Computed values

Ba3SrAu2O (space group C2/m), +0.5% uniaxial strain along [010] / PBEsol (remark: doubtful: it relaxed to a cell whose proportions differ from the given one's by over 8%) / density of states within about 0.2 eV of the Fermi level: 0.744 states/eV per atom / energy relative to the unstrained cell: 0.002 meV/atom / uniaxial stress, positive in tension: 0.153 GPa
Sc2SbS (space group Pmmn) / HSEsol / density of states within about 0.2 eV of the Fermi level: 0.391 states/eV per atom
niobium gallium carbide (space group R3m) / HSE06 / volume: 14.3 Å³/atom
ZnY2Cu2 (space group P4/mbm) / vdW-DF2 (remark: doubtful) / density of states within about 0.2 eV of the Fermi level: 0.834 states/eV per atom
NiSe5SF2 (space group P1) / rev-vdW-DF2 (remark: doubtful: two programs disagree under rev-vdW-DF2) / calculated smallest direct gap: 0.557 eV
CdClI (space group P21/m), uniaxially strained by +1.2% along [001] / GLLB-SC (remark: doubtful) / hole mass (harmonic mean over directions): 0.767 m_e
C6H6ClN (space group P21/m) / LDA (remark: doubtful: it includes the strain energy of another functional's geometry) / formation energy: -0.11 eV/atom
Sn2ZrO4 (space group P42/mbc) / r2SCAN+D3(BJ)-ATM (remark: doubtful) / hole mass (harmonic mean over directions): 1.572 m_e
Mg2Zn5STe6 (space group Cm) / PBEsol / formation energy: -0.55 eV/atom
Cs3SO4Br (space group P-43m) / PBEsol+D3 / volume: 28.9 Å³/atom
L21 Co2FeAl, under biaxial strain of +2.4% in the (110) plane / PBEsol / density of states within about 0.2 eV of the Fermi level: 0.278 states/eV per atom / mean Fermi velocity: 6.033 10⁵ m/s / spin polarisation near the Fermi level: 55.71 % / largest spin moment on one atom: 2.721 μB / magnetocrystalline anisotropy (positive for an easy axis): -0.018 meV/atom / magnetocrystalline anisotropy per volume (positive for an easy axis): -0.256 MJ/m³ [expt.: CoFe0.5Al0.5 (Pm-3m): ordered moment 2.68 μB (film, 10 nm, for Fe, 300 K, XMCD sum rules)]
Nb3Ga4 (space group Immm) / PBEsol+DMFT / largest lasting moment of a d shell in the paramagnet: 0.157 μB / largest instantaneous moment of a d shell: 1.760 μB / mass enhancement of the quasiparticles: 1.124
MgPb3S2SeTe (space group I4mm), uniaxially strained by +0.8% along [110] / HSE06 / calculated smallest direct gap: 1.261 eV / median energy of the optical transitions: 3.611 eV
Ga5NAs3Sb (space group R3m) / PBEsol / formation energy: -0.10 eV/atom
TiNbGaC (space group P-6m2) / HSE06 (remark: without LO-TO splitting) / highest zone-center phonon: 668 cm-1
W2Ru5Cu (space group Amm2) / PBEsol / elastic Debye temperature: 459.0 K